- Ca2Mn3As2O2 (space group I-4m2): DFT-HSE06 magnetic moment per atom 0.53 μB per atom
- KSc2FeO6 (space group R-3): DFT-PBEsol magnetic moment per atom 0.30 μB per atom
- elpasolite K<sub>2</sub>NaCuF<sub>6</sub>: SCAN magnetic moment per atom 0.20 μB per atom
- YVOSe<sub>2</sub> (space group C2/m): DFT (LDA) magnetic moment per atom 0.40 μB per atom
- Hf<sub>2</sub>CrN<sub>3</sub> (space group Immm), (001) plane strained biaxially by +1.5%: DFT-r2SCAN magnetic moment per atom 0.43 μB per atom
- LaPdMnGe<sub>2</sub> (space group I-4m2): AM05+SOC magnetic moment per atom 0.77 μB per atom
- Nb3FeRh2 (space group P4/mmm): DFT-PBEsol magnetic moment per atom 0.08 μB per atom
- antiperovskite tetracobalt nitride, [111] axis strained uniaxially by -1%: WC magnetic moment per atom 1.23 μB per atom
- PrNiSi2 (space group Amm2): DFT-PBEsol magnetic moment per atom 0.55 μB per atom
- MnSi4 (space group Im-3m), on the lattice of MnGe4: DFT (LDA) magnetic moment per atom 0.47 μB per atom
- Ti2CuPd5 (space group I4/mmm), -3.6% biaxial strain in the (001) plane: DFT (LDA) magnetic moment per atom 0.08 μB per atom
- WCo2Cu (space group I4/mmm), on the lattice of WRh2Cu: HISS magnetic moment per atom 0.85 μB per atom
- TiTaMg2 (space group P4/mmm), on the lattice of TiTaIn2: DFT-PBEsol magnetic moment per atom 0.22 μB per atom
- CrAu<sub>4</sub> (space group C2/m): DFT-r2SCAN magnetic moment per atom 0.00 μB per atom
- GdCo<sub>3</sub>B<sub>2</sub> (space group P6/mmm): BEEF-vdW magnetic moment per atom 1.16 μB per atom [measured: saturation moment per atom 1.15 μB (magnetization)]
- CrCu3Se4 (space group P-43m): DFT-r2SCAN magnetic moment per atom 0.13 μB per atom